We ran r²SCAN on Sc3NbN4 in P63/mmc and found that its mean atomic volume is 11.0 Å³/atom. We ran r²SCAN on the (1 1 0) facet of diantimony pentoxide (Sb2O5) in C2/c and found that its surface energy γ is 1.11 J/m^2. When NaGaSn in F-43m is calculated with r2SCAN+rVV10, the total magnetic moment per atom is 0.00 μB per atom. When SnMo3SiN5 in P1 is calculated with r2SCAN+rVV10, the mean atomic volume is 13.0 Å³/atom. We ran r2SCAN+rVV10 on CsBi5Co6O17 in C2 and found that its enthalpy of formation is -1.23 eV atom⁻¹. When Sc2Sn2O5 in P4bm is calculated with r2SCAN+rVV10, the mean atomic volume is 14.4 Å³/atom. Measurements on GaCl3 (C2/m) find a volume of 29.31 Å³/atom (diffraction). We ran r²SCAN on gallium(III) chloride (GaCl3) in R-3c and found that its mean atomic volume is 21.3 Å³/atom. When Cs2TlErBr6 in P21/c is calculated with HSE (remark: 4f levels left out), the calculated band-gap energy is 4.63 eV. We ran r²SCAN on HfW2O6 in P21/c and found that its mean atomic volume is 11.5 Å³/atom. We ran r2SCAN+D4 on GeSb2Po2Se2 in R-3m and found that its mean atomic volume is 29.4 Å³/atom. When Li3Fe2O5 in P-1 is calculated with r2SCAN+U, the mean atomic volume is 8.6 Å³/atom. When SrMg3In in Fm-3m is calculated with r²SCAN, the enthalpy of formation is -0.21 eV atom⁻¹.